Simulation summary

[r²SCAN] SrAg3As2 (space group C2/m): calculated energy gap = 0.00 eV
[HSE06+D3] Cu2Al2Te3Se (space group C2): calculated energy gap = 2.14 eV
[G0W0 with spin-orbit coupling] MgAl2SnN4 (space group I-42m): calculated energy gap = 3.83 eV
[HSE06] Ac6PtTe5 (space group C2/m): calculated energy gap = 0.00 eV
[r²SCAN] Ba4Sr2Y3Sb3O18 (space group P1): calculated energy gap = 4.73 eV
[r²SCAN+rVV10] AgMg2InTe4 (space group I-42m): calculated energy gap = 1.65 eV
[r²SCAN] LaRu5 (space group P6/mmm): calculated energy gap = 0.00 eV
[HSE06] Ge3TeSe2 (space group P3m1): calculated energy gap = 0.80 eV
[HSE06] Ag2ZnSiTe4 (space group I-42m): calculated energy gap = 0.93 eV
[HSE06] Mg3Hg (space group P6_3/mmc): calculated energy gap = 0.00 eV [experiment: band gap 0 eV (hP8 (Na3As), a metal, no gap)]
[r²SCAN+U] Cs2Cu3NiF10 (space group P-1): calculated energy gap = 2.71 eV
[HSE06] Mg2Si2As3P (space group C2): calculated energy gap = 1.83 eV
[r²SCAN] Rb2LiScF6 (space group Fm-3m): calculated energy gap = 7.58 eV
[HSE06] potassium cuprate(III) (space group Cmcm): calculated energy gap = 2.97 eV
[r²SCAN] YAl2Ge2 (space group P-3m1): calculated energy gap = 0.00 eV
[G0W0 with spin-orbit coupling] Sb4Se3S3 (space group Pmc2_1): calculated energy gap = 1.47 eV [experiment: Sb4Se3S3 (alloy, Pnma): band gap 1.33 eV (nanostructure, optical absorption)]